First-principles data

According to GGA-PBE, CaCdZn in Ima2 has an average volume per atom of 24.1 Å3/atom. At the GGA-PBEsol level, SnGe in P63/mmc shows an average volume per atom of 23.5 Å3/atom. At the GGA-PBEsol level, PbSbS2Br in C2/m shows an average volume per atom of 27.6 Å3/atom. Measurements on unstrained ZrCl4 (P2/c) find a volume of 27.82 Å³/atom (diffraction). According to PBE+D3(BJ), ZrCl4 (zirconium tetrachloride) in No. 13 (-2.4% biaxial strain in the (010) plane) has an average volume per atom of 26.8 Å3/atom.